According to DFT (PBEsol), Cd<sub>6</sub>Se<sub>5</sub>Te (P3m1) has a volume of 29.1 Å³ per atom. At the DFT (r2SCAN) level, CsBC (P-6m2) shows a volume of 15.1 Å³ per atom. At the r2SCAN+rVV10+SOC level, TiHf<sub>2</sub>Te<sub>6</sub> (P-3m1) shows a volume of 29.5 Å³ per atom. At the PET-OMAD-S (machine-learned potential) level, MgHg3Se4 (P-43m) shows a volume of 28.1 Å³ per atom. At the HISS+SOC level, GaIn<sub>3</sub>As<sub>3</sub>Sb (Pm) (+0.75% uniaxial strain along [001]) shows a volume of 28.0 Å³ per atom. According to PET-OMAD-S (machine-learned potential), TiZr<sub>2</sub>Y<sub>3</sub>N<sub>6</sub> (C2/m) has a volume of 12.4 Å³ per atom. According to WC, CsGeI3 (R3m) has a volume of 40.2 Å³ per atom. As measured, it has a volume of 42.79 Å³/atom (293 K, diffraction). At the DFT (PBEsol) level, RhPt<sub>5</sub> (P4/mmm) shows a volume of 14.8 Å³ per atom.